With PBEsol, we obtain for Pb3HfZr2O9 (P3m1) a bulk modulus B of 136 GPa.

With PBEsol, we obtain for MgH₂TeO₅ (C2/c, no. 15) a bulk modulus B of 41 GPa.

Calculations on TaScSr₂O₆ (P4/mmm, no. 123) with PET-OMAD-S (machine-learned potential) yield a bulk modulus B of 157 GPa.

Calculations on Ga₂InScO₆ (R3, no. 146) with MACE-MPA-0+D3(BJ) (machine-learned potential) yield a bulk modulus B of 169 GPa.

Calculations on ordered Cd₀.₅Zn₀.₅S (P3m1, no. 156) with PET-OMat-S (machine-learned potential) yield a bulk modulus B of 59 GPa.

With r2SCAN+D3(BJ)-ATM, we obtain for ZnCl₂ (R3̄m, no. 166) a bulk modulus B of 26 GPa. Experiment gives ZnCl2 (low-pressure phase) a bulk modulus of 15.1 GPa.

With PET-OMat-S (machine-learned potential), we obtain for antiperovskite InSc₃N a bulk modulus B of 104 GPa.

With SevenNet-l3i5 (machine-learned potential), we obtain for L12 MnZn3 (Pm-3m) (on the lattice of VZn3) a bulk modulus B of 97 GPa.

Calculations on CoRu2Ni (P-6m2) with PET-OMat-S (machine-learned potential) yield a bulk modulus B of 233 GPa.

Calculations on SrAgSH (P4/nmm) with SevenNet-0 (machine-learned potential) (remark: doubtful: it relaxed to a cell whose proportions differ from the given one's by over 8%) yield a bulk modulus B of 51 GPa.

Calculations on Ga₂NiSe₄ (I4̄2m, no. 121) with PET-OMat-S (machine-learned potential) yield a bulk modulus B of 31 GPa.

With PBEsol, we obtain for D019 SnMg₃ a bulk modulus B of 44 GPa.

With MACE-MPA-0 (machine-learned potential), we obtain for BiNaS₂ (R3̄m, no. 166) (at a pressure of 4.5 GPa) a bulk modulus B of 60 GPa.

Calculations on Zr (Fm-3m) with MACE-MPA-0 (machine-learned potential) yield a bulk modulus B of 83 GPa. In the lab, Zr (P63/mmc) shows a bulk modulus of 89.8 GPa.

With PBE, we obtain for beta-GeTe a bulk modulus B of 48 GPa. Experiment gives GeTe (R3m) a bulk modulus of 36.7 GPa (resonant ultrasound spectroscopy at room temperature).

With PET-OMat-S (machine-learned potential), we obtain for Pt₄B₃ (C2/c, no. 15) a bulk modulus B of 203 GPa.

Calculations on half-Heusler ScNiSb (F-43m) with PBEsol yield a bulk modulus B of 115 GPa.

With LDA, we obtain for SnSb₂Se₂Te₂ (R3̄m, no. 166) a bulk modulus B of 58 GPa.

Calculations on NbW2MoSe8 (Pmm2) with GFN1-xTB (tight binding) yield a bulk modulus B of 51 GPa.

With PET-OMAD-S+D3(BJ) (machine-learned potential), we obtain for Al₃PAsSb (Imm2, no. 44) a bulk modulus B of 71 GPa.

With PET-OMAD-S (machine-learned potential), we obtain for ZrC (Fm-3m) (on the lattice of TaC) a bulk modulus B of 416 GPa. In experiments on unstrained ZrC (rock salt, Fm-3m), the bulk modulus is 223.1 GPa (single crystal, from stiffness constants).

With PBEsol, we obtain for cubic perovskite MgAgF₃ a bulk modulus B of 88 GPa.

Calculations on PtNiCu2 (C2/m) with PBE yield a bulk modulus B of 184 GPa.

With PBE, we obtain for beta′-ZnAg a bulk modulus B of 93 GPa.